Rb2LiGaF6 (Fm-3m): calculated and measured properties

Lattice constant a. Calculations give 8.155 Å with r2SCAN and 8.15 Å with PBEsol. Measurements give 8.208 Å (powder, X-ray diffraction).